Computed values

When B2Ir3Sr [P6/mmm] is calculated with r2SCAN, the volume is 14 Å³ per atom.

When TiCu2Si2 [I4/mmm] is calculated with a learned potential, which relaxed it where DFT didn't, the volume, as a learned potential alone relaxes it is 13.49 Å³ per atom, the formation energy, as a learned potential alone relaxes it is -0.236 eV per atom and the energy above rivals, as a learned potential alone relaxes it is 91 meV per atom.

We ran r2SCAN on Ga2Pd2Sr [I4/mmm] and found that its width of the hyperbolic range of photon energy is 0.00 eV, its chroma C* is 17, its lightness L* is 85, its redness a* is -2, its yellowness b* is 17 and its least plasma energy over polarisations is 5.70 eV.

We ran optB86b-vdW on Cl3GaPb [R3c] and found that its net magnetic moment is 0.0 μB per atom.

When Al6GeNa [Cmcm] is calculated with r²SCAN+rVV10, from the Fermi surface, the mean plasma frequency is 6.02 eV.

When Na2Nb3O9Rb [P3c1] is calculated with r²SCAN+rVV10, the volume is 13 Å³ per atom.

When AlO3Rh [R3m] is calculated with r2SCAN, the static dielectric constant is 10.

We ran r²SCAN+D4 on ClGa4P3S [Pca2_1] and found that its net magnetic moment is 0.0 μB per atom.

We ran r²SCAN+rVV10 on CdGeSe4Sr [Ama2] and found that its volume is 28 Å³ per atom.

We ran r²SCAN+rVV10 on BiKS2 [P2_1/c] and found that its theoretical band gap is 1.7 eV. When BiKS2 (R-3m) is measured, the band gap is 1.55 eV (powder, diffuse reflectance).

When K2O5Ti2 [C2/m] is calculated with HSE06, the theoretical least direct gap is 5.06 eV.

When AlCl6CuHg [C2] is calculated with r²SCAN+D4, the net magnetic moment is 0.0 μB per atom.